Simulation summary

At the PBE level, GeSeS (I2₁2₁2₁, No. 24) (remark: doubtful) shows a hole mass (harmonic mean over directions) of 0.496 m_e. At the LDA level, TiN (titanium nitride) (I4/mmm, No. 139) shows a density of states within about 0.4 eV of the Fermi level of 0.420 states/eV per atom. At the PBE level, the (001) face of MoTa₂Si₆ (C222, No. 21) (slab thickness = 13.1 Å) shows a density of states within about 0.2 eV of the Fermi level of 0.587 states/eV per atom. At the PBEsol level, BaSrCa2Ti4O12 (I4/mmm) shows a calculated band gap of 1.73 eV. At the SevenNet-0 (machine-learned potential) level, a neutral Mg vacancy defect in normal spinel magnesium aluminate (pure-element reservoirs, 28-atom supercell) shows a formation energy of 8.40 eV. According to PBE, AlGaAsSb (Pmm2, No. 25) has a lattice constant a of 4.233 Å, a lattice constant b of 4.240 Å and a lattice constant c of 5.972 Å. According to SevenNet-l3i5 (machine-learned potential), Sr₂Si (distrontium silicide) (Pnma, No. 62) has a volume of 33.8 Å³/atom. Measurements on Sr2Si (Pnma) find a volume of 33.35 Å³/atom (diffraction). According to r²SCAN, SnCoRu₂ (Fm3̄m, No. 225) has a density of states within about 0.2 eV of the Fermi level of 0.768 states/eV per atom, a mean Fermi velocity of 3.666 10⁵ m/s, a spin polarisation near the Fermi level of -60.30 % and a largest spin moment on one atom of 2.406 μB. According to PBE+D3(BJ), a neutral Cu interstitial in HfSn2Se6 (C2/m) (27-atom cell, from the pure elements) has a formation energy of 0.00 eV. At the r²SCAN level, an Al dopant on a Fe site in Fe₄LaP₁₂ (Im3̄, No. 204) (25% Al doping) shows a density of states within about 0.4 eV of the Fermi level of 0.094 states/eV per atom. According to PBEsol, the (100) surface of LaPd2Ge2 (I4/mmm) (4.3 Å film) has a surface energy of 1.29 J/m2. According to WC, the (100) face of Ag₂LiBr₃ (Cmmm, No. 65) (slab thickness = 8.4 Å) has a calculated band gap of 1.15 eV. According to PBEsol, the (111) face of fcc palladium (slab thickness = 17.9 Å) has a density of states within about 0.2 eV of the Fermi level of 2.215 states/eV per atom. According to PBE, Sn₃GeSi₈ (Cm, No. 8) has a volume of 24.6 Å³/atom. At the r²SCAN level, Na₂K₂H₄Se₃S (Cm, No. 8) shows a formation energy of -0.77 eV/atom. At the LDA level, Cd₅ZnS₆ (P31m, No. 157) shows an energy of mixing from ZnS and CdS in the P63mc structure of 5.617 meV/atom. According to PET-OMat-S (machine-learned potential), InAgNi₂ (P6̄m2, No. 187) has a volume of 16.6 Å³/atom. According to RPBE, the (001) face of β-silver telluride (slab thickness = 7.7 Å) has an ionization energy of 4.26 eV. According to LDA, InCu₂ScO₄ (P3̄m1, No. 164) has a mean electron effective mass of 0.51 m_e. At the PBE+D3(BJ) level, a sheet of BiSbSeTe2 (P21/m) (2 layers) shows a cleavage energy of 0.42 J/m2. At the HSE06@PBE level, the (111) face of vacancy-ordered double perovskite potassium hexabromoplatinate(IV) (slab thickness = 17.3 Å) shows a calculated smallest direct gap of 2.257 eV. At the PBEsol level, the (0001) face of α-quartz silica (slab thickness = 7.3 Å) shows a mean distance to the nearest neighbour of 1.587 Å, a distance between the film's outermost nuclei of 6.449 Å and a shortest distance between two atoms of 1.520 Å. At the LDA level, the (112̄0) face of Cu₄Ag₃Pt (R3m, No. 160) (slab thickness = 4.1 Å) (remark: doubtful) shows a density of states within about 0.2 eV of the Fermi level of 0.431 states/eV per atom. At the PBEsol level, the (010) face of Ti₂SiGe (P2₁/m, No. 11) (slab thickness = 5.4 Å) shows a surface energy of 1.90 J/m2. According to PBE+D3, the (110) face of chalcopyrite SnMgAs₂ (slab thickness = 4.3 Å) has a calculated smallest direct gap of 1.339 eV. According to PET-OMat-S (machine-learned potential), the (001) face of MoNb₂Si₆ (C222, No. 21) (slab thickness = 13.1 Å) has a surface energy of 1.83 J/m2. At the PBEsol+U level, Cu substituting for Zn (site 2 of 2) in CdZn3O4 (Amm2) (16.7% Cu) shows a calculated widest gap near the Fermi level of 0.719 eV and a calculated gap between filled and empty levels of 0.719 eV. Experiment gives CdZn3O4 (alloy, P63mc) a band gap of 2.46 eV (film, near-band-edge luminescence). According to PBEsol, the (001) face of MnP (manganese phosphide) (Pnma, No. 62) (slab thickness = 8.7 Å) (remark: doubtful) has a surface energy of 2.62 J/m2. According to rVV10, a sheet of FeCdBr₄ (C2/m, No. 12) (2-layer stack) has a density of states within about 0.2 eV of the Fermi level of 0.575 states/eV per atom, a spin polarisation near the Fermi level of -100 % and a largest spin moment on one atom of 3.474 μB. At the r²SCAN level, the (101) surface of CuAl2-type CrSb2 (I4/mcm) (4.2 Å film) shows a density of states within about 0.4 eV of the Fermi level of 0.485 states/eV per atom, a spin polarisation near the Fermi level of 34.07 % and a largest spin moment on one atom of 3.901 μB. According to HSE06@PBE, a sheet of alpha-germanium monosulfide (3-layer stack) has an electron affinity of 3.31 eV. Measurements on GeS (Pnma) find an electron affinity of 4.11 eV (photoemission ionisation energy minus band gap). At the r2SCAN+rVV10 level, a neutral Bi-on-Se antisite in skippenite (Bi2Se2Te) (R-3m) (35-atom cell) (remark: doubtful) shows a net spin moment of the cell of 0.500 μB and a largest spin moment on one atom of 0.069 μB.